Li2AuSb (F-43m): theory against experiment

### Volume
| source | value | notes |
|---|---|---|
| expt. | 16.71 Å³/atom | diffraction |
| PET-MAD-S 1.6 (machine-learned potential) | 17.53 Å³/atom | calculated |
| r²SCAN+rVV10 | 17.35 Å³/atom | calculated |
| LDA | 16.9 Å³/atom | calculated |
| r²SCAN | 17.59 Å³/atom | calculated |
| r²SCAN+D4 | 17.31 Å³/atom | calculated |
| SevenNet-l3i5 (machine-learned potential) | 18.16 Å³/atom | calculated |
| GGA-PBEsol | 17.23 Å³/atom | calculated |
| MACE-MPA-0 (machine-learned potential) | 17.97 Å³/atom | calculated |
| HSE | 17.51 Å³/atom | calculated |
| LAK | 18.35 Å³/atom | calculated |
| GGA-PBE | 18.03 Å³/atom | calculated |
| PET-OMat-S (machine-learned potential) | 18.04 Å³/atom | calculated |
| PBE+D3(BJ) | 16.92 Å³/atom | calculated |
| HSEsol | 17.03 Å³/atom | calculated |

### Lattice constant a
| source | value | notes |
|---|---|---|
| expt. | 6.442 Å | diffraction |
| expt. | 6.441 Å | ordered Zintl phase |
| GGA-PBEsol | 6.508 Å | calculated |
| r²SCAN | 6.544 Å | calculated |